First-principles data

## fluorite CdF2 (space group Fm-3m, no. 225)
MACE-MPA-0 (machine-learned potential) results
atomic volume: 14 Å3/atom
experiment: volume = 13.03 Å³/atom (diffraction)

## bcc Fe
PBEsol results
unit-cell edge length a: 2.786 Å
mass per unit volume: 8.581 g/cc
average nearest-neighbor distance: 2.412 Å
smallest first-neighbour distance of iron: 2.412 Å
longest Fe–neighbour distance in the first coordination sphere: 2.412 Å
experiment: a = 2.87 Å (298 K), density = 7.86 g/cm³ (pure)

## Ti4IrCu3 (space group P4/mmm, no. 123)
MACE-MPA-0 (machine-learned potential) results
bulk modulus B0: 136 GPa

## CsCl-type TlI
r2SCAN+SOC results
remark: doubtful: it includes the strain energy of another functional's geometry
ΔE (vs. Cmcm phase): 20.63 meV/atom

## PbTiO3 (space group P4mm, no. 99), +2.4% biaxial strain parallel to (100)
LDA results
cell length c: 4.126 Å
mass per unit volume: 8.106 g/cc
average nearest-neighbor distance: 1.993 Å
smallest first-neighbour distance of lead: 2.482 Å
longest Pb–neighbour distance in the first coordination sphere: 2.782 Å
lattice strain Δd/d0 of the (100) planes: -1.635 %
experiment: unstrained PbTiO3 (P4mm): density = 7.9 g/cm³ (single crystal); unstrained PbTiO3 (tetragonal perovskite, P4mm): a = 3.896, c = 4.144 Å (298 K)

## Pb4C3Ge (space group P-4m2, no. 115)
LDA results
atomic volume: 20 Å3/atom

## NbNiSi (space group P4_2/mmc, no. 131)
PBE results
atomic volume: 16 Å3/atom

## MgCd2SeTe2 (space group P3m1, no. 156)
GW (G0W0 from PBE) results
calculated Eg: 1.1 eV

## Y2Sc2AlN5 (space group Cm, no. 8), -1.2% [100] uniaxial strain
vdW-DF-cx results
calculated min. direct gap: 0.858 eV

## Ru2Ni (space group C2/m, no. 12)
PBEsol results
smallest first-neighbour distance of ruthenium: 2.529 Å
longest Ru–neighbour distance in the first coordination sphere: 2.661 Å

## TiHfO4 (space group F-43m, no. 216), +1% biaxial strain parallel to (001)
PBEsol results
strain energy per atom: 0.967 meV/atom
avg. in-plane stress (+ = tension): 0.585 GPa

## CsCuCl3 (space group P6_3/mmc, no. 194), at p = 1 GPa
PBE results
unit-cell edge length a: 7.176 Å
cell length c: 5.959 Å
mass per unit volume: 3.785 g/cc
average nearest-neighbor distance: 2.675 Å
experiment: CsCuCl3 (α, P63/mmc) at ambient pressure: a = 7.229, c = 6.149 Å (single crystal, 470 K, X-ray diffraction)